HoCoIn5 (P4/mmm): calculated and measured properties

Volume
- calculated, r²SCAN: 21.78 Å³/atom
- calculated, PBE: 22.5 Å³/atom
- measured: 21.89 Å³/atom (diffraction)

Lattice constant a
- calculated, PBEsol: 4.507 Å
- measured: 4.547 Å (diffraction)

Lattice constant c
- calculated, PBEsol: 7.379 Å
- measured: 7.411 Å (diffraction)